First-principles data

With HSE06@PBE, we obtain for Ga2InP3 (Cm, No. 8) a theoretical band gap of 1.91 eV. Calculations on MgSeO4 (Cmcm, No. 63) (keeping the MgCrO4 lattice) with LAK yield a theoretical band gap of 3.85 eV. Calculations on GaAlNAs (Pm) with TPSS yield a theoretical band gap of 0.00 eV. Calculations on Rb2Pd3Se4 (Fddd) with HSE06 yield a theoretical band gap of 1.88 eV. Calculations on CuPt-ordered GaP0.5As0.5 with WC yield a theoretical band gap of 0.62 eV. In experiments on GaP0.5As0.5 (alloy, F-43m), the band gap is 2.0 eV (300 K). Calculations on PbLi2 (Fd-3m, No. 227) with PBE yield a theoretical band gap of 0.00 eV. With WC, we obtain for Si3As4 (P31c, No. 159) (-3.6% (0001) biaxial strain, out-of-plane dimension fixed) a theoretical band gap of 0.00 eV. Calculations on Mg2Sn2As3 (R3m) (-1% biaxial strain in the (10-10) plane) with PBEsol yield a theoretical band gap of 0.00 eV. Calculations on Sc2CaSi2 (P4mm, No. 99) with PBEsol (remark: doubtful: the gap is so narrow that the bands may be crossed or inverted) yield a theoretical band gap of 0.06 eV. With HSE06@PBE, we obtain for B4N3P (Cm, No. 8) (biaxial ε_∥ = +0.75%, (001) plane) a theoretical band gap of 2.33 eV. With HSE06@PBE, we obtain for ordered AlAs0.125P0.375Sb0.5 (R3m, No. 160) (uniaxial strain ∥ [11-20]: +2%) a theoretical band gap of 0.89 eV. Calculations on a sheet of VOBr with r2SCAN yield a theoretical band gap of 0.26 eV. With LAK, we obtain for In2PAs (P-4m2) a theoretical band gap of 0.85 eV. With HSEsol, we obtain for CaSr2O3 (P-3m1, No. 164) (+2.4% (0001) biaxial strain, out-of-plane dimension fixed) a theoretical band gap of 4.75 eV. With PBE, we obtain for AuCd-type IrMo a theoretical band gap of 0.00 eV. When it is measured, the band gap is 0 eV (a metal, no gap). Calculations on an ultrathin sheet of ordered ZrS1.5Se0.5 with HSE06@PBE yield a theoretical band gap of 1.65 eV. With PBE, we obtain for ordered In0.25Ga0.75N (Pm-3m, No. 221) a theoretical band gap of 0.00 eV. In experiments on In0.25Ga0.75N (alloy, wurtzite, P63mc), the band gap is 2.71 eV (film, spectroscopic ellipsometry). With LDA, we obtain for GeBi2Sb2S7 (P3m1, No. 156) a theoretical band gap of 0.39 eV. Calculations on CuGaF2Cl2 (P4mm) with LDA yield a theoretical band gap of 0.00 eV. With PBE, we obtain for Zr2HfO6 (P-3m1, No. 164) a theoretical band gap of 3.55 eV. Calculations on cubic SrHfO3 (Pm-3m) with HSEsol yield a theoretical band gap of 5.21 eV. Experimentally, SrHfO3 (Pm-3m) has a band gap of 6.1 eV (cubic perovskite). With RPBE, we obtain for calcite CaCO3 a theoretical band gap of 4.94 eV. With HSEsol, we obtain for ZrSc2GeO7 (Cmc2_1, No. 36) a theoretical band gap of 3.39 eV. Calculations on cubic SrTiO3 (Pm-3m) (+2.4% uniaxial strain along [111]) with PBE0 yield a theoretical band gap of 3.98 eV. In the lab, unstrained SrTiO3 (Pm-3m) shows a band gap of 3.1 eV (powder, diffuse reflectance). With mBJ, we obtain for AlScYN3 (Imm2, No. 44) (uniaxial strain ∥ [001]: +2.4%) a theoretical band gap of 1.41 eV. With SCAN, we obtain for ZnAuNiPd (P4_222, No. 93) a theoretical band gap of 0.00 eV. With SCAN, we obtain for C15 Zn2Zr a theoretical band gap of 0.00 eV. Experimentally, it has a band gap of 0 eV (cubic Laves, MgCu2 type, a metal, no gap). With PW91, we obtain for In4Ni3Pt (R3, No. 146) a theoretical band gap of 0.00 eV. With PBE+D3(BJ), we obtain for SeS (P2, No. 3) a theoretical band gap of 0.85 eV. With r2SCAN+D3(BJ), we obtain for LiAsO2 (P3m1, No. 156) a theoretical band gap of 2.09 eV. With revTPSS, we obtain for Li2ClF (P4/mmm, No. 123) a theoretical band gap of 6.75 eV. With AM05, we obtain for Cu2RhAl (P2/m, No. 10) (keeping the AlAgCu2 lattice) a theoretical band gap of 0.00 eV.